{"compound": "B7N5P2", "space_group": "I-4m2", "system": "at 20 GPa", "method": "CAM-B3LYP", "remark": "doubtful: the k-mesh, or the interpolation on it, may be too coarse", "calculated smallest direct gap [eV]": 7.334}
{"compound": "CrAs2", "space_group": "P6_3/mmc", "method": "SOGGA11", "elastic constant C44 [GPa]": 49.38, "Poisson's ratio (Hill average)": 0.325, "longitudinal speed of sound in a polycrystal [km/s]": 5.118, "transverse speed of sound in a polycrystal [km/s]": 2.604, "elastic Debye temperature [K]": 335.0}
{"compound": "CsLiZnF6", "space_group": "P312", "method": "r2SCAN+D3(BJ)-ATM", "density of states within about 0.2 eV of the Fermi level [states/eV per atom]": 1.104}
{"compound": "Na2LiNb3O6", "space_group": "Cm", "method": "r²SCAN", "volume [Å³ per atom]": 10.6}
{"compound": "ZrNb2ReS8", "space_group": "P3m1", "method": "HSE06+D3(BJ)", "volume [Å³ per atom]": 18.6}
{"compound": "MgPb2SnTe3S", "space_group": "Pm", "method": "LDA (VWN)", "remark": "doubtful: it includes the strain energy of another functional's geometry", "energy of mixing from MgPb2SnTe4 and MgPb2SnS4 in the P2/m structure [meV/atom]": 29.47}
{"compound": "AuPbAs", "space_group": "P3m1", "system": "using the AuSbAs cell parameters", "method": "HSE", "lowest optical phonon at the zone centre (negative if imaginary) [cm⁻¹]": 82.64}
{"compound": "Pt2AgIn", "space_group": "P4/mmm", "method": "PET-OMat-S (machine-learned potential)", "shear modulus (Hill average) [GPa]": 55.14, "Young's modulus (Hill average) [GPa]": 147.4, "elastic constant C11 [GPa]": 213.2, "elastic constant C12 [GPa]": 108.7, "elastic constant C13 [GPa]": 126.0, "elastic constant C33 [GPa]": 210.2}
{"compound": "CaMg5As4", "space_group": "P-3m1", "method": "rSCAN", "energy of formation [eV per atom]": -0.95}
{"compound": "Ti3Zn2Ga", "space_group": "P4/mmm", "method": "r²SCAN", "resistivity from phonons at 300 K (in the basal plane) [μΩ cm]": 23.68, "resistivity from phonons at 300 K (along c) [μΩ cm]": 43.40, "electron-phonon coupling constant λ": 0.481, "electrons' mean free path at 300 K [nm]": 4.234}
{"compound": "Sn4SSeTe2", "space_group": "R3m", "method": "HSE", "calculated smallest direct gap [eV]": 0.392}
{"compound": "Mg3La", "space_group": "I4/mmm", "method": "r²SCAN", "volume [Å³ per atom]": 27.3, "observed": "Mg3La (Fm-3m): volume = 26.29 Å³/atom (diffraction)"}
{"compound": "La3FeBi", "space_group": "R3m", "method": "AM05", "volume [Å³ per atom]": 28.3}
{"compound": "TiWPtAl3", "space_group": "Amm2", "method": "PET-MAD-S 1.6 (machine-learned potential)", "shear modulus (Hill average) [GPa]": 79.46, "Young's modulus (Hill average) [GPa]": 204.3, "Poisson's ratio (Hill average)": 0.285, "longitudinal speed of sound in a polycrystal [km/s]": 5.333, "transverse speed of sound in a polycrystal [km/s]": 2.922, "elastic Debye temperature [K]": 392.4}
{"compound": "Pd2CuSn2", "space_group": "C2/m", "method": "OFR2", "density of states within about 0.4 eV of the Fermi level [states/eV per atom]": 0.290}
{"compound": "V2GaC", "space_group": "R3m", "method": "LDA", "remark": "doubtful: it includes the strain energy of another functional's geometry", "energy of formation [eV per atom]": -0.57}